Calculated properties

Formula, System, Functional, Result, measured
cubic Laves phase TiCo₂, "(110) biaxial strain, ε = +1%", DFT (r2SCAN), cell volume per atom 12 Å³ per atom, unstrained TiCo2 (Fd-3m): volume 12.55 Å³/atom (diffraction)
enargite-type copper thiophosphate, "(010) biaxial strain, ε = -1%", hybrid DFT (HSE06), calculated band gap 2.3 eV, -